Formula	Space group	Case	Method	Average volume per atom [A^3/atom]	measured
AgGaSe2	P-4m2	-	hybrid DFT (HSE06)	25	AgGaSe2 (I-42d): volume 24.42 Å³/atom (diffraction)
CaMnAgGe2	F222	-	hybrid DFT (HSE06)	20	-
BeGeN2	I-42d, no. 122	(001) biaxial strain, ε = +1.6%	TM	9	-
PtCu2	Fm-3m, no. 225	-	HSE12s	16	-
ZnCd5S4Te2	P1	-	DFT (PBEsol)	26	-
Mg3HfZr2Ir3Al3	Imm2, no. 44	-	hybrid DFT (HSE06)	16	-
Ba2MgCdAu4Zn4	C2/m, no. 12	-	DFT (r2SCAN)	23	-
Sn2PtS4Se2	C2/m	+1% biaxial strain in the (100) plane	rev-vdW-DF2	23	-